Computed values

Task: estimate the PBE result for a rhombohedral sodium bismuth sulfide(11-20) slab (R-3m) (d_slab = 16.1 Å).
Answer: calculated bandgap energy 1.54 eV
Measurements on NaBiS2 (alloy, Fm-3m) find a band gap of 1.4 eV (nanostructure, optical absorption).

Task: estimate the PBE result for a neutral iodine vacancy in trigonal VTiI₆ (P-31m) (24-atom host supercell, chemical potentials taken from the elemental phases) (remark: doubtful: it includes the strain energy of another functional's geometry).
Answer: formation energy E_f 1.66 eV

Task: estimate the PBE result for a neutral P-on-Li antisite in LiPS3 (C2/m) (30-atom cell).
Answer: calculated largest energy gap near the Fermi level 0.899 eV and calculated HOMO-LUMO energy gap ΔEHL 0.899 eV

Q: What does r2SCAN+SOC give for a sheet of AgCdSb3 (I4mm) (1 layer)?
A: The average DOS within approximately ±0.2 eV of the Fermi level is 0.383 states/eV per atom.